DFT results

Crystal	Symmetry	Case	Functional	Remark	Result	lab value
ordered In0.2Ga0.8P0.2As0.8	#160	-	HSE06 hybrid DFT	-	calculated E_gap 0.91 eV	-
MgCa3Se4	#44	-	DFT-LDA	-	hole effective mass (harmonic mean over directions) 0.360 m_e	-
InTi2LuC	#123	-	HSE06 hybrid DFT	-	calculated E_gap 0.00 eV	-
GaMnV	#107	+0.75% uniaxial deformation along [001]	PET-OMat-S (machine-learned potential)	-	mean atomic volume 12.9 Å³ per atom	-
CdI2-type hafnium diselenide	-	external pressure of 1 GPa	GW (G0W0 from r²SCAN)	-	calculated E_gap 1.19 eV	HfSe2 (CdI2 type, P-3m1) at ambient pressure: band gap 1.13 eV (indirect, optical absorption)
MnP-type platinum monogermanide	-	-	PET-OMat-S (machine-learned potential)	without LO-TO splitting	highest phonon wavenumber at q = 0 (without LO–TO splitting) 239 cm-1	-
Hg4Be3Se2Te5	R3m	-	DFT (PBEsol)	-	mean atomic volume 27.4 Å³ per atom	-
Cd2BeSSe2	#156	-	PET-MAD-S 1.6 (machine-learned potential)	-	lowest zone-center optical phonon frequency (negative if imaginary) -196.6 cm-1	-
TiLa2MgO6	#12	-	DFT (PBEsol)	-	lowest zone-center optical phonon frequency (negative if imaginary) 81.36 cm-1	-
YScCu2Ga2	P-3m1	at 9 GPa	HSE06 hybrid DFT	-	lowest zone-center optical phonon frequency (negative if imaginary) 99.14 cm-1	-
Zn4Hg2S5Se	#160	(0001) in-plane biaxial strain of +2%, no out-of-plane cell relaxation	Stillinger-Weber (force field)	without LO-TO splitting	highest phonon wavenumber at q = 0 (without LO–TO splitting) 434 cm-1	-
PtTiSi	#186	at the lattice parameters of TiCoSi	DFT (PBEsol)	-	ab-plane electron-phonon resistivity at 300 K 26.16 μΩ cm; phonon-limited electrical resistivity ρ_c at 300 K 38.02 μΩ cm; e-ph coupling constant 0.253; electron mean free path (EMFP) at 300 K 9.655 nm	-
BaSrPtSi	R3m	-	DFT (PBEsol)	-	resistivity ρ at 300 K 86.8 μΩ cm	-
thiogallate-type cadmium thioaluminate	-	-	r2SCAN meta-GGA	-	volumetric mass density 3.072 g/cm^3; average nearest-neighbor distance 2.299 Å; length of lattice vector a 5.597 Å; c lattice constant 10.16 Å; ⟨d⟩ from the S site to its 3 NNs 2.355 Å	density 3.04 g/cm³ (defect chalcopyrite, 298 K), a = 5.552, c = 10.103 Å (CdGa2S4 type)
CaCs2BrClI2	#71	-	DFT (PBEsol)	-	formation enthalpy -2.01 eV/atom	-
WMgS4	#15	-	r²SCAN+rVV10	doubtful	hole effective mass (harmonic mean over directions) 0.438 m_e	-
silver gallium telluride	#122	biaxial ε_∥ = -3%, (110) plane	DFT (PBEsol)	-	mean atomic volume 28.9 Å³ per atom	unstrained AgGaTe2 (I-42d): volume 29.51 Å³/atom (diffraction)
AlInSbBi	#25	-	DFT (PBEsol)	-	mean atomic volume 33.3 Å³ per atom	-
Rh2Re	#71	-	MS-PBEl	-	near-Fermi-level density of states (DOS, window half-width ≈ 0.2 eV) 0.866 states/eV per atom; mean Fermi speed 4.578 10⁵ m/s	-
Al3P2As	#119	external pressure of 2 GPa	r2SCAN meta-GGA	-	mean atomic volume 20.8 Å³ per atom	-
C3IN	#11	external pressure of 3 GPa	r²SCAN+D3(BJ)	-	calculated E_g^dir 2.927 eV	-
ZnCs2Cl2Br2	#139	at the lattice parameters of Cs2CdCl2Br2	r2SCAN meta-GGA	-	average nearest-neighbor distance 2.843 Å; ⟨d⟩ from the Zn site to its 6 NNs 2.614 Å	-
Ru4NiCo3	#229	-	mBEEF	doubtful	formation enthalpy 0.20 eV/atom	-
GaPtFeMn	#216	-	r2SCAN meta-GGA	doubtful	lowest zone-center optical phonon frequency (negative if imaginary) 150.5 cm-1	-